crystal; space group; system; theory; remark; result; measured
Ti3Cu4; I4/mmm; +1% uniaxial strain along [001], other dimensions held; r2SCAN; -; "density of states within about 0.2 eV of the Fermi level 0.404 states/eV per atom; spin polarisation near the Fermi level -4.92 %; largest spin moment on one atom 0.402 μB; energy relative to the unstrained cell 0.963 meV/atom; uniaxial stress, positive in tension 2.128 GPa"; unstrained Ti3Cu4 (I4/mmm): ordered moment 0.17 μB (single crystal, for Ti, 5 K, single-crystal neutron diffraction)
triclinic LiS₈; P1̄; external pressure of 1.5 GPa; rVV10; -; density of states within about 0.2 eV of the Fermi level 0.264 states/eV per atom; -
hexagonal NbTiB₄; P6/mmm; -; HSE06; -; density of states within about 0.2 eV of the Fermi level 0.202 states/eV per atom; -
B2 RuAl; Pm-3m; -0.75% biaxial strain in the (110) plane; vdW-DF3-opt2; -; "density of states within about 0.2 eV of the Fermi level 0.785 states/eV per atom; mean Fermi velocity 5.598 10⁵ m/s; energy relative to the unstrained cell 1.949 meV/atom; mean in-plane stress, positive in tension -3.182 GPa"; -
tetragonal Mo₇Ir; I4/mmm; -; LDA; -; density of states within about 0.2 eV of the Fermi level 1.018 states/eV per atom; -
monoclinic Ru₅Ge; P2/m; ε_[010] = +1%, uniaxial; SOGGA; -; "density of states within about 0.2 eV of the Fermi level 1.050 states/eV per atom; energy relative to the unstrained cell 1.044 meV/atom; uniaxial stress, positive in tension 2.567 GPa"; -
Ta3In; P4/mmm; +1.2% biaxial strain in the (100) plane; PBEsol; -; "density of states within about 0.2 eV of the Fermi level 0.560 states/eV per atom; mean Fermi velocity 3.611 10⁵ m/s; energy relative to the unstrained cell 3.547 meV/atom; mean in-plane stress, positive in tension 2.632 GPa"; -
trigonal Ba₂YS₃; P3̄m1; -; HSE06; -; density of states within about 0.2 eV of the Fermi level 0.276 states/eV per atom; -
cubic YScPtPd; F4̄3m; -; WC; -; "density of states within about 0.2 eV of the Fermi level 0.631 states/eV per atom; mean Fermi velocity 5.857 10⁵ m/s"; -
cubic Hf₂WPt; Fm3̄m; -; HSEsol; -; "density of states within about 0.2 eV of the Fermi level 0.216 states/eV per atom; mean Fermi velocity 4.394 10⁵ m/s"; -
hcp Ag; -; -; mBEEF; -; "density of states within about 0.2 eV of the Fermi level 0.270 states/eV per atom; mean Fermi velocity 14.15 10⁵ m/s"; -
AgZrRuRh; F-43m; on the lattice of MgZrRuRh; rSCAN; -; "density of states within about 0.2 eV of the Fermi level 1.048 states/eV per atom; mean Fermi velocity 2.715 10⁵ m/s"; -
orthorhombic HfTaB₄; Pmmm; lattice parameters set to HfZrB₄ values; mBEEF; -; density of states within about 0.2 eV of the Fermi level 0.248 states/eV per atom; -
orthorhombic Ta₂SiC; Imm2; lattice parameters set to W₂SiC values; r2SCAN; -; "density of states within about 0.2 eV of the Fermi level 0.282 states/eV per atom; mean Fermi velocity 3.719 10⁵ m/s"; -
Ti2MoCu; P4/mmm; on the lattice of Ti2MoAl; PBEsol; -; "density of states within about 0.2 eV of the Fermi level 0.978 states/eV per atom; mean Fermi velocity 3.186 10⁵ m/s; Drude plasma energy (mean over directions) 4.476 eV; Drude plasma energy (in the basal plane) 4.464 eV; Drude plasma energy (along c) 4.499 eV; resistivity times mean free path, ρλ (mean over directions) 9.137 10⁻¹⁶ Ω m²"; -
Bi4Se2S; R-3m; at 4.5 GPa; rVV10; -; density of states within about 0.2 eV of the Fermi level 0.112 states/eV per atom; -
tetragonal YMo₅; P4/mmm; -; PBEsol; -; "density of states within about 0.2 eV of the Fermi level 0.780 states/eV per atom; Drude plasma energy (mean over directions) 5.644 eV; Drude plasma energy (in the basal plane) 6.282 eV; Drude plasma energy (along c) 4.078 eV; resistivity times mean free path, ρλ (mean over directions) 8.742 10⁻¹⁶ Ω m²; resistivity times mean free path, ρλ (in the basal plane) 6.934 10⁻¹⁶ Ω m²"; -
orthorhombic Ti₅Te; Cmmm; -; WC; -; density of states within about 0.2 eV of the Fermi level 1.335 states/eV per atom; -
trigonal GeSi₆C; P3m1; (0001) in-plane biaxial strain of +0.5%; r²SCAN+rVV10; -; density of states within about 0.2 eV of the Fermi level 0.068 states/eV per atom; -
Ag4NiZn3; P4/mmm; -; LDA; -; density of states within about 0.2 eV of the Fermi level 0.405 states/eV per atom; -
tetragonal TiTaNb₂N₄; P4mm; lattice parameters set to HfTaNb₂N₄ values; PBEsol; -; density of states within about 0.2 eV of the Fermi level 0.453 states/eV per atom; -
Zr3S4Te2; P3m1; -1% biaxial strain in the (0001) plane; LDA; -; density of states within about 0.2 eV of the Fermi level 0.279 states/eV per atom; -
tetragonal BaCu₂As₂; P4/nmm; -; r²SCAN+SOC; -; density of states within about 0.2 eV of the Fermi level 0.390 states/eV per atom; -
tetragonal AgCu₂I₄; P4̄2m; (001) in-plane biaxial strain of +2.4%; optPBE-vdW; doubtful: the average over energy may be far from the value at the Fermi level itself, and can even change the other way; density of states within about 0.2 eV of the Fermi level 0.809 states/eV per atom; -